Q: What does DFT (LDA) give for HZO (space group I41/a, no. 88)?
A: The lattice constant a is 5.014 Å, the lattice constant c is 10.19 Å, the density is 8.654 g/cm³, the mean distance to the nearest neighbour is 2.054 Å and the shortest distance between two atoms is 2.050 Å.

Task: estimate the DFT-PBE result for IrMoSi4Ti2 (space group Pm, no. 6).
Answer: lattice constant a 4.841 Å, lattice constant b 3.853 Å and lattice constant c 6.200 Å

Q: What does DFT-PBEsol give for gallium incorporated on the cobalt sublattice in A15 CoV3 (25% Ga doping)?
A: The lattice constant a is 4.637 Å, the mean distance from the doped site to its 12 nearest neighbours is 2.630 Å and the change in volume per atom is 2.233 %.

Task: estimate the PBE+D3(BJ) result for N substituting for S in SnPtSSe3 (space group P3m1) (1 in 4).
Answer: lattice constant a 3.747 Å, lattice constant c 10.38 Å, mean distance from the doped site to its 3 nearest neighbours 2.201 Å and change in volume per atom -3.909 %

Q: What does DFT-PBEsol give for GeN8Si2Sn3 (space group Imm2, no. 44)?
A: The lattice constant a is 5.974 Å, the lattice constant b is 6.070 Å and the lattice constant c is 8.496 Å.

Task: estimate the rev-vdW-DF2 result for antimony incorporated on the tungsten sublattice (site 1 of 3) in MoSe6Te2W3 (space group P3m1, no. 156) (1 out of 9).
Answer: lattice constant a 3.380 Å, lattice constant c 26.91 Å, mean distance from the doped site to its 6 nearest neighbours 2.887 Å and change in volume per atom 2.202 %

Task: estimate the DFT-PBE result for C2Si3 (space group R-3m, no. 166).
Answer: lattice constant a 3.168 Å and lattice constant c 41.13 Å

Task: estimate the DFT-PBEsol result for sulfur incorporated on the nitrogen sublattice (next to 1 In, 4 Sc and 1 Y) in InN4Sc2Y (space group I4/mmm, no. 139) (1 out of 16).
Answer: lattice constant a 4.674 Å, lattice constant c 9.344 Å, mean distance from the doped site to its 6 nearest neighbours 2.491 Å and change in volume per atom 2.871 %

Task: estimate the DFT-PBEsol result for Be4HfSi4Ti3 (space group P2/m, no. 10).
Answer: lattice constant a 6.356 Å, lattice constant b 3.668 Å and lattice constant c 6.576 Å

Task: estimate the DFT-PBE result for fluorine incorporated on the nitrogen sublattice in CNNbTa (space group P3m1, no. 156) (-2.4% biaxial strain in the (0001) plane (indexed on the ordered cell), 11.1% F doping).
Answer: lattice constant a 3.189 Å, lattice constant c 6.085 Å, mean distance from the doped site to its 4 nearest neighbours 2.426 Å and change in volume per atom 0.787 %

Task: estimate the DFT-r2SCAN result for tin incorporated on the indium sublattice in chalcopyrite lithium indium telluride (1 out of 8).
Answer: lattice constant a 6.497 Å, lattice constant c 12.75 Å, mean distance from the doped site to its 4 nearest neighbours 2.930 Å and change in volume per atom 0.885 %

Task: estimate the DFT (LDA) result for nitrogen incorporated on the oxygen sublattice in rhombohedral LAO (space group R-3c, no. 167) (8.33% N doping).
Answer: lattice constant a 5.311 Å, lattice constant c 13.05 Å, mean distance from the doped site to its 2 nearest neighbours 1.919 Å and change in volume per atom 0.728 %

Q: What does DFT-PBE give for SZO (space group Imma, no. 74)?
A: The lattice constant a is 5.869 Å, the lattice constant b is 8.240 Å, the lattice constant c is 5.876 Å, the density is 5.302 g/cm³, the mean distance to the nearest neighbour is 2.193 Å and the mean distance from Zr to its 6 nearest neighbours is 2.111 Å.
When SrZrO3 (orthorhombic-I perovskite, Pnma) is measured, the density is 5.46 g/cm³ (298 K, theoretical density).

Task: estimate the DFT-PBE result for a (11-20) film of MoN (about 7 Å thick).
Answer: lattice constant a 2.852 Å, lattice constant b 4.977 Å, mean distance to the nearest neighbour 2.122 Å and height between the outermost atoms 5.613 Å

Task: estimate the DFT-PBE result for arsenic incorporated on the germanium sublattice in C3GeTi4 (space group P-43m, no. 215) (1 out of 4).
Answer: lattice constant a 4.977 Å, mean distance from the doped site to its 4 nearest neighbours 2.436 Å and change in volume per atom -0.017 %

Task: estimate the PBE+D3(BJ) result for BiSb3Se2Te4 (space group R3m, no. 160).
Answer: lattice constant a 4.222 Å and lattice constant c 58.52 Å

Q: What does DFT-PBE give for CrB-type SrSi (space group Cmcm)?
A: The lattice constant a is 4.819 Å, the lattice constant b is 11.40 Å, the lattice constant c is 4.052 Å, the density is 3.452 g/cm³, the mean distance to the nearest neighbour is 2.880 Å and the shortest distance between two atoms is 2.497 Å.
Experiment gives it a = 4.83, b = 11.33, c = 4.04 Å (diffraction, on the paper's own axes) and a density of 3.47 g/cm³ (CrB type (CaSi isotype), single crystal, X-ray density).

Q: What does DFT-PBEsol give for boron incorporated on the carbon sublattice (site 2 of 3) in C3Ge2Si5 (space group Cm, no. 8) (16.7% B doping)?
A: The lattice constant a is 11.81 Å, the lattice constant b is 3.222 Å, the lattice constant c is 8.576 Å, the mean distance from the doped site to its 3 nearest neighbours is 1.994 Å and the change in volume per atom is 1.999 %.

Task: estimate the DFT-PBEsol result for a (001) film of Cr (about 10 Å thick) (remark: doubtful).
Answer: lattice constant a 2.814 Å, mean distance to the nearest neighbour 2.382 Å and height between the outermost atoms 8.171 Å

Task: estimate the DFT-PBEsol result for Al2AsP (space group Pmn21, no. 31).
Answer: lattice constant a 3.940 Å, lattice constant b 7.881 Å and lattice constant c 5.566 Å

Q: What does DFT-PBEsol give for TiMoN2 (space group P-6m2)?
A: The lattice constant a is 2.868 Å and the lattice constant c is 5.348 Å.

Task: estimate the rev-vdW-DF2 result for phosphorus incorporated on the tellurium sublattice (next to 6 Ge) in AlGe2SbTe5 (space group P3m1, no. 156) (1 out of 20).
Answer: lattice constant a 4.158 Å, lattice constant c 16.73 Å, mean distance from the doped site to its 6 nearest neighbours 2.723 Å and change in volume per atom -2.561 %

Q: What does DFT-PBEsol give for C2SiTa (space group P3m1, no. 156)?
A: The lattice constant a is 3.214 Å and the lattice constant c is 16.32 Å.

Task: estimate the DFT-PBEsol result for HfTa (space group R-3m, no. 166).
Answer: lattice constant a 3.027 Å, lattice constant c 14.83 Å, density 15.21 g/cm³, mean distance to the nearest neighbour 3.027 Å and shortest distance between two atoms 3.027 Å